DFT-PBEsol run on LuTaC2 (#166) finished: shear modulus = 179 GPa, Young's modulus = 429 GPa
DFT-r2SCAN run on ZrSnSi (#15) finished: magnetic moment = 0.00 μB/atom
r²SCAN+U run on Rb3FeO3 (#12) finished: density = 4.23 g/cm³, energy above competing phases = -1 meV/atom
Boltzmann equation in r²SCAN, with Ge's mass set to 28.1 run on Bi2Ge3O9 (#176), temperature: 300, mass of: Ge, mass: 28.1 finished: share of the lattice thermal conductivity that is tunnelling between modes at 300 K by the Boltzmann equation in r2SCAN, with one element's mass changed = 34.13 %, share of the heat-carrying phonons' scattering that is by four-phonon collisions at 300 K by the Boltzmann equation in r2SCAN, with one element's mass changed = 20.4 %, free path beyond which half of the heat is carried at 300 K by the Boltzmann equation in r2SCAN, with one element's mass changed = 14.3 nm, lattice thermal conductivity along a at 300 K by the Boltzmann equation in r2SCAN, with one element's mass changed = 1.08 W/(m K), lattice thermal conductivity along b at 300 K by the Boltzmann equation in r2SCAN, with one element's mass changed = 1.08 W/(m K), lattice thermal conductivity along c at 300 K by the Boltzmann equation in r2SCAN, with one element's mass changed = 1.07 W/(m K)
DFT-r2SCAN run on Zr2Mo2C3 (#12) finished: density = 7.40 g/cm³, energy above competing phases = 5 meV/atom, cohesive energy = 7.11 eV/atom, states at Fermi level = 0.44 per eV per atom
Boltzmann equation in r²SCAN+U, with Mg's mass set to 54.9 run on Mg3WO6 (#148), temperature: 300, grain: 20, mass of: Mg, mass: 54.9 finished: share of the lattice thermal conductivity that is tunnelling between modes at 300 K by the Boltzmann equation in r2SCAN+U, with one element's mass changed = 20.80 %, share of the heat-carrying phonons' scattering that is by four-phonon collisions at 300 K by the Boltzmann equation in r2SCAN+U, with one element's mass changed = 8.0 %, free path beyond which half of the heat is carried at 300 K by the Boltzmann equation in r2SCAN+U, with one element's mass changed = 28.7 nm, lattice thermal conductivity along a at 300 K by the Boltzmann equation in r2SCAN+U, with one element's mass changed = 3.30 W/(m K), lattice thermal conductivity along b at 300 K by the Boltzmann equation in r2SCAN+U, with one element's mass changed = 3.30 W/(m K), lattice thermal conductivity along c at 300 K by the Boltzmann equation in r2SCAN+U, with one element's mass changed = 2.90 W/(m K)
PBEsol, with HSE06's band energies run on defect chalcopyrite CdAl2Se4 finished: acoustic phonons' share of the holes' resistance, to the nearest 5% = 10 %, momentum relaxation time of holes = 11 fs, hole mobility along c, where the crystal is tetragonal, trigonal or hexagonal = 15 cm²/(V s), hole mobility from full matrix elements, along the best axis = 15 cm²/(V s), size of the Seebeck coefficient with 10¹⁸ holes per cm³, by that model = 550 μV/K, holes' density-of-states mass on HSE06's bands = 1.46 mₑ
DFT-r2SCAN run on zinc-blende GaSb (F-43m) finished: lattice thermal conductivity in its best direction at 300 K by the Boltzmann equation in r2SCAN = 37.98 W/(m K)
isotropic Eliashberg theory in r²SCAN run on ScGe2 (#63) finished: superconducting temperature by isotropic Eliashberg theory = 1.3 K [expt.: superconducting temperature = 1.3 K]
DFT-r2SCAN run on Nb2Te2Se (#11) finished: density = 6.33 g/cm³, energy above competing phases = 54 meV/atom, cohesive energy = 4.65 eV/atom, states at Fermi level = 0.30 per eV per atom
DFT-r2SCAN run on Ag2SiTe2Se (#36) finished: shear modulus = 14 GPa, Young's modulus = 38 GPa
r²SCAN+rVV10 run on RbPbAsO4 (#62) finished: magnetic moment = 0.00 μB/atom